| compound | space group | case | measured | theory | remark | result |
|---|---|---|---|---|---|---|
| (100) AlZn surface | P4/nmm | film thickness 4.2 Å | - | optB88-vdW | - | average DOS within approximately ±0.2 eV of the Fermi level 0.516 states/eV per atom |
| (110) AlWNbTi surface | P4mm | film thickness 4.6 Å | - | DFT-HSE06 | - | average DOS within approximately ±0.2 eV of the Fermi level 0.639 states/eV per atom |
| (100) Cu2Rh5Mn surface | I4/mmm | film thickness 7.5 Å | - | DFT-r2SCAN | - | average DOS within approximately ±0.2 eV of the Fermi level 1.301 states/eV per atom; spin polarization near the Fermi level 35.60 %; largest on-site spin moment 4.243 μ_B |
| (101) Ga5CuTi4 surface | P4/m | film thickness 13.1 Å | - | HSEsol | - | average DOS within approximately ±0.2 eV of the Fermi level 0.445 states/eV per atom |
| CaLaSe2 | I41/amd | (001) surface, 17.8 Å film | - | v2-sregTM | doubtful: the k-mesh, or the interpolation on it, may be too coarse | average DOS within approximately ±0.2 eV of the Fermi level 0.345 states/eV per atom |
| (100) LaSrSi3 surface | Cmcm | film thickness 9.0 Å | - | MVS | doubtful | average DOS within approximately ±0.2 eV of the Fermi level 0.668 states/eV per atom |
| In3Te | P4/mmm | - | - | OFR2 | doubtful | average DOS within approximately ±0.2 eV of the Fermi level 0.263 states/eV per atom |
| V5Mo4Rh | P4/mmm | (110) surface, 6.4 Å film | - | DFT-PBEsol | doubtful | average DOS within approximately ±0.2 eV of the Fermi level 1.273 states/eV per atom |
| RuFeIrSi | F-43m | (110) surface, 6.2 Å film | - | DFT-PBEsol | - | average DOS within approximately ±0.2 eV of the Fermi level 0.919 states/eV per atom; spin polarization near the Fermi level -10.17 %; largest on-site spin moment 3.065 μ_B |
| (100) GaPdMg surface | Pnma | film thickness 5.8 Å | - | DFT (LDA) | - | average DOS within approximately ±0.2 eV of the Fermi level 0.463 states/eV per atom |
| Al2Ga2YLa | P-3m1 | - | - | DFT-r2SCAN | - | average DOS within approximately ±0.2 eV of the Fermi level 0.468 states/eV per atom |
| (100) In2AuBaGe surface | I4mm | film thickness 7.0 Å | - | optB88-vdW | - | average DOS within approximately ±0.2 eV of the Fermi level 0.489 states/eV per atom |
| Ni4Au2Sn7 | - | (001) film, about 8 Å thick (on the ordered crystal's own axes), with Pb for the outermost Sn | - | HSEsol | - | average DOS within approximately ±0.2 eV of the Fermi level 0.484 states/eV per atom |
| Pt7Pd2 | P-31m | (0001) surface, 6.8 Å film | - | r2SCAN+rVV10 | - | average DOS within approximately ±0.2 eV of the Fermi level 2.231 states/eV per atom |
| (10-10) Ga3Ni4Mg surface | R-3m | film thickness 4.7 Å | - | DFT (LDA) | doubtful: the cells may differ in a second way, such as a distortion that only some of them made, so their differences needn't come from the stated change | average DOS within approximately ±0.2 eV of the Fermi level 0.610 states/eV per atom |
| (001) WV2Si6 surface | C222 | film thickness 19.1 Å | - | DFT-r2SCAN | - | average DOS within approximately ±0.2 eV of the Fermi level 0.609 states/eV per atom |
| (010) Sn3CuAu surface | P-1 | film thickness 13.8 Å | - | DFT-PBEsol | - | average DOS within approximately ±0.2 eV of the Fermi level 0.453 states/eV per atom |
| (100) InRh2Zr2 surface | P4/mbm | film thickness 3.7 Å | - | optB88-vdW | - | average DOS within approximately ±0.2 eV of the Fermi level 1.039 states/eV per atom |
| Zr2ZnC | Cmcm | - | - | DFT-r2SCAN | - | average DOS within approximately ±0.2 eV of the Fermi level 0.415 states/eV per atom |
| rock-salt CrN | Fm-3m | - | ordered moment 2.4 μB (for Cr, in the orthorhombic phase below the Néel point, by neutron diffraction) | DFT-PBEsol | not the ground state | average DOS within approximately ±0.2 eV of the Fermi level 1.243 states/eV per atom; avg. Fermi velocity vF 2.419 10⁵ m/s; spin polarization near the Fermi level 57.29 %; largest on-site spin moment 1.849 μ_B |
| Zr2WGe2 | P4/mbm | - | - | r2SCAN+SOC | - | average DOS within approximately ±0.2 eV of the Fermi level 0.247 states/eV per atom |
| AlCoIrHf | F-43m | - | - | DFT (LDA) | - | average DOS within approximately ±0.2 eV of the Fermi level 0.655 states/eV per atom; avg. Fermi velocity vF 3.144 10⁵ m/s; spin polarization near the Fermi level -12.25 %; largest on-site spin moment 0.569 μ_B |
| SmB2C2 | P4/mbm | - | - | PBEsol+SOC | - | average DOS within approximately ±0.2 eV of the Fermi level 1.465 states/eV per atom; largest on-site spin moment 5.269 μ_B; maximum on-site orbital magnetic moment (absolute value) 1.669 μ_B |
| (100) Hf5C4N surface | C2/m | film thickness 14.1 Å | - | WC | - | average DOS within approximately ±0.2 eV of the Fermi level 0.325 states/eV per atom |
| Pt6Ag5 | C2/m | (100) surface, 14.7 Å film | - | DFT-HSE06 | - | average DOS within approximately ±0.2 eV of the Fermi level 0.489 states/eV per atom |
| (100) NiIrCaP2 surface | I-4m2 | film thickness 7.9 Å | - | TM | - | average DOS within approximately ±0.2 eV of the Fermi level 0.439 states/eV per atom |
| (001) MoTi2Ge6 surface | C222 | film thickness 20.1 Å | - | DFT (LDA) | - | average DOS within approximately ±0.2 eV of the Fermi level 0.570 states/eV per atom |
| (11-20) AgAu surface | P-6m2 | film thickness 8.6 Å | - | DFT-r2SCAN | - | average DOS within approximately ±0.2 eV of the Fermi level 0.329 states/eV per atom |
| Au5Sn | R32 | (10-10) surface, 8.8 Å film | - | DFT-r2SCAN | - | average DOS within approximately ±0.2 eV of the Fermi level 0.269 states/eV per atom |
| La4CaN4 | I4/m | - | - | WC | - | average DOS within approximately ±0.2 eV of the Fermi level 0.575 states/eV per atom |
| InAu2Tm2 | P4/mbm | - | - | DFT-HSE06 | - | average DOS within approximately ±0.2 eV of the Fermi level 0.517 states/eV per atom; spin polarization near the Fermi level -8.87 %; largest on-site spin moment 2.025 μ_B |
| Hf2ZnSi | - | (010) film, about 9 Å thick (on the ordered crystal's own axes) | - | DFT-r2SCAN | - | average DOS within approximately ±0.2 eV of the Fermi level 0.767 states/eV per atom |